DFT results

Pb8In15GaO40 in Cm, (100) surface by r2SCAN → surface energy σ 0.95 J/m²
tetragonal Mo₅GeB₂ in I4/mcm, tetragonal by LDA → shear modulus G 137 GPa, modulus of elasticity in tension 355 GPa
L12 YPd₃ in Pm-3m, cubic by r2SCAN → ΔE_f -0.88 eV per atom [experimental value: formation enthalpy = -316 kJ/mol, or -0.8188 eV/atom (direct synthesis calorimetry)]
monoclinic La₂Ni₃ in P2₁/c, monoclinic, NSP calculation by r2SCAN → mass per unit volume 7.94 g/cm^3, crystal binding energy relative to isolated atoms 4.63 eV per atom, N(E_F) 0.856 per eV per atom
orthorhombic LiCa₄Ag₃ in Pmm2, orthorhombic by r2SCAN+rVV10 → bulk modulus B_0 33 GPa
Y2Pt4Ga3 in Cmce by r2SCAN → volume 17.8 Å³ per atom
rhombohedral Ba₂LuBiO₆ in R-3, rhombohedral by r2SCAN → self-trapped electron level depth 1.13 eV, electron self-trapping energy 0.20 eV
monoclinic Sc₅Cu₂ in C2/c, monoclinic, (20-1) slab by r2SCAN → vacuum work function 3.43 eV
rhombohedral AlGeTe in R-3m, rhombohedral by vdW-DF-cx → exfoliation energy per unit area 17.5 meV Å⁻²
Ho3Fe5O12 in Ia-3d by r2SCAN+U → ΔE_f -2.61 eV per atom
rhombohedral Mg₁₂Cd₄Te₁₅S in R3m, rhombohedral, (41-50) slab by r2SCAN → surface energy σ 0.53 J/m²
monoclinic HfVO₄ in P2/c, monoclinic by HSEsol → net magnetic moment μ 0.00 Bohr magnetons per atom
rhombohedral Fe₄AlSi₃ in R3, rhombohedral, (10-14) slab by r2SCAN → surface energy σ 2.16 J/m²
cubic Nb₆RuPd in Pm-3, cubic by PBEsol → net magnetic moment μ 0.00 Bohr magnetons per atom
orthorhombic perovskite CaZrS₃, (010) slab by band alignment (HSE06, as a correction to r2SCAN+rVV10) (remark: from the mean of two faces 1.5 eV apart; about 0.9 eV less on a face of like energy) → electron barrier height Φ_e from rutile-phase TiO₂ at the lowest-energy face calculated with HSE06 0.95 eV
rhombohedral YCr(BO₃)₂ in R-3, rhombohedral by r2SCAN+rVV10 (remark: the magnetic order is undecided) → net magnetic moment μ 0.00 Bohr magnetons per atom
orthorhombic YSc₇Al₂₄N₃₂ in Cmm2, orthorhombic by r2SCANh → volume 11.4 Å³ per atom
tetragonal K₂CdSnTe₄ in I-42m, tetragonal by r2SCAN → ΔE_f -0.79 eV per atom
tetragonal MgCdSn₂Sb₄ in I-4, tetragonal by HSE06 → calculated E_g 0.65 eV
BaSn3 in P63/mmc by r2SCAN+rVV10, from the elastic constants → compressional wave speed in the polycrystal 2.98 km/s, polycrystalline transverse sound velocity 1.60 km/s, Debye temperature θ_D calculated from elastic constants 168 K
tetragonal Fe₃₁Pd₃₂Cu in I4/mmm, tetragonal by r2SCAN → net magnetic moment μ 1.71 Bohr magnetons per atom
orthorhombic TiSnO₄ in Cmmm, orthorhombic by r2SCAN (on a learned potential's structures, which DFT didn't relax again where its forces were small, with any size correction from that potential's own relaxations) → activation barrier for oxygen vacancy migration in three dimensions 2.06 eV
monoclinic TiV₂O₆ in Cm, monoclinic by HSE06 → calculated smallest direct gap 2.68 eV, mass per unit volume 4.18 g/cm^3, energy above the lowest-energy combination of other phases 91 meV per atom
microcline (KAlSi₃O₈), (-111) slab by r2SCAN → surface energy σ 1.07 J/m²
Au4ZnIn2Sn3 in P3m1 by r2SCAN → volume 22.7 Å³ per atom
orthorhombic Ti₅Si₄ in Pnma, orthorhombic by r2SCAN → net magnetic moment μ 0.00 Bohr magnetons per atom
rhombohedral Sr₄HfO₆ in R-3c, rhombohedral by r2SCAN → volume 15.7 Å³ per atom
monoclinic InMoO₃ in P2₁/m, monoclinic, (001) slab by r2SCAN+U+rVV10 → E_vac − E_VBM 6.33 eV
orthorhombic Bi₂ZrO₅ in Pnma, orthorhombic by r2SCANh → volume 13.3 Å³ per atom
orthorhombic Sr₈Cu₃In₄N₅ in Immm, orthorhombic, (011) slab by r2SCAN → vacuum work function 2.94 eV
Eu3Ti2O7 in I4/mmm by r2SCAN → ΔE_f -3.40 eV per atom
monoclinic Ag₈In₈Te₇Se₈Br in C2, monoclinic by HSEsol → mass per unit volume 5.85 g/cm^3, energy above the lowest-energy combination of other phases 54 meV per atom